First-principles data

Mg15Bi in P-6m2, Li substituting for Mg (site 2 of 5), 1 in 30 / HSE06 / mean density of states in a window of roughly ±0.4 eV centred on E<sub>F</sub> 0.356 states/eV per atom
Co-Ni-Cu compound CoNiCu<sub>6</sub> in R3m, (11-20)-oriented surface, 5.0 Å thick film / r2SCAN / mean density of states in a window of roughly ±0.2 eV centred on E<sub>F</sub> 0.491 states/eV per atom / spin polarisation of the electronic states near the Fermi level -28.69 % / maximum local spin moment 2.102 μB
Ti-Mo compound Ti<sub>3</sub>Mo<sub>5</sub> in C2/m / PBEsol (remark: without LO-TO splitting) / highest-frequency Γ mode without LO–TO splitting 296 1/cm
barium silver copper fluoride (BaAg<sub>2</sub>CuF<sub>8</sub>) in I-4, neutral vacancy on the Ag sublattice (4-fold site), 24-atom simulation cell / r2SCAN+rVV10 / mean density of states in a window of roughly ±0.4 eV centred on E<sub>F</sub> 0.144 states/eV per atom / spin polarisation of the electronic states near the Fermi level -86.69 % / net spin magnetization integrated over the cell 1 μB / maximum local spin moment 0.427 μB
titanium tin nitride (Ti<sub>3</sub>Sn<sub>2</sub>N<sub>5</sub>) in C2/m, (100)-oriented surface, 20.0 Å thick film / PBEsol / average nearest-neighbor distance 2.003 Å / film thickness t from the outermost nuclear positions 22.37 Å / shortest interatomic distance 1.863 Å
Ta-Ti-Ru-Cu compound TaTi<sub>7</sub>Ru<sub>6</sub>Cu<sub>2</sub> in Pmmm, intermediate pair / r2SCAN / mean density of states in a window of roughly ±0.4 eV centred on E<sub>F</sub> 0.515 states/eV per atom / energy of the pair relative to the two isolated defects 0.004 eV
In3NSb2 in I-4m2, (100) surface, 6.3 Å film / r2SCAN / ionization potential (IP) 4.53 eV
thiodithiazyl dichloride in P2<sub>1</sub> / HSE06+D3 / mean interlayer distance 4.416 Å
K2BF6 in Cm / HSE06 (remark: doubtful: it includes the strain energy of another functional's geometry) / E<sub>f</sub> -2.57 eV/atom
platinum tin selenide (PtSnSe) in Pca2<sub>1</sub>, (100)-oriented surface, 12.5 Å thick film / HSE06 / EA 4.58 eV
Cd2ZnSSe2 in Pm, Br substituting for Se (site 3 of 4), 1 in 8 / PET-OMat-S (machine-learned potential) / substitutional energy 0.29 eV
MnP-type FeAs in Pnma, (001) surface, 11.8 Å film / HSE06 (remark: not the ground state) / calculated E<sub>gap</sub> 0.00 eV; vs observed: bulk FeAs (Pnma): band gap 0 eV (metallic, no gap)
Au-Ag compound Au<sub>3</sub>Ag<sub>8</sub>, film, in (100) orientation,, thickness ≈ 9 Å, indexed as {510} in the underlying cubic cell, Pd substituted for the outermost Ag / PBEsol / vacuum work function 4.68 eV
Ta3Mo2Fe in P4/mmm, (110) surface, 8.9 Å film / HSE06 (remark: doubtful) / vacuum work function 4.75 eV
Zn<sub>3</sub>Mg<sub>2</sub>SSe<sub>4</sub> (010) in Imm2, 8.1 Å thick film / LDA (remark: doubtful: it includes the strain energy of another functional's geometry) / γ<sub>surf</sub> 0.62 J/m^2
lanthanum yttrium selenide (La<sub>4</sub>YSe<sub>5</sub>) in I4/mmm, (110)-oriented surface, 6.0 Å thick film / r2SCAN / mean density of states in a window of roughly ±0.2 eV centred on E<sub>F</sub> 0.401 states/eV per atom
RhCu8 in I4/mmm, Pt substituting for Cu (next to 10 Cu and 2 Rh), 1 in 24 / r2SCAN / mean density of states in a window of roughly ±0.4 eV centred on E<sub>F</sub> 0.482 states/eV per atom
ZnCd<sub>5</sub>SeTe<sub>5</sub> in Cm, neutral interstitial Cu atom, 36-atom host supercell, chemical potentials taken from the elemental phases / PBEsol / defect formation energy 1.51 eV
Si<sub>8</sub>Ge<sub>3</sub>Sn<sub>5</sub> in P1, neutral vacancy on the Si sublattice (site 1 of 8), 32-atom simulation cell / HSE06 / calculated energy gap between occupied and unoccupied states 0.000 eV
beryllium mercury sulfide (BeHgS<sub>2</sub>) in R3m, neutral Hg self-interstitial, 28-atom host supercell, chemical potentials taken from the elemental phases / r2SCAN+rVV10 / defect formation energy 2.67 eV
ZrTiO4 in I41md, (110) surface, 4.7 Å film / HSE06 / γ<sub>surf</sub> 0.87 J/m^2
CaAg2Ge2 in I4/mmm / PET-OMAD-S (machine-learned potential) / volume per atom 19.8 Å3/atom; vs observed: volume 20.49 Å³/atom (diffraction)
Ti<sub>4</sub>C<sub>3</sub>Sb in C2/m / SCAN+rVV10 (remark: doubtful: this method may have relaxed the cell to another structure than the given one) / volume per atom 12.5 Å3/atom
Ge2STe in P21/m, (010) surface, 4.0 Å film / LDA / calculated minimum direct band gap 0.683 eV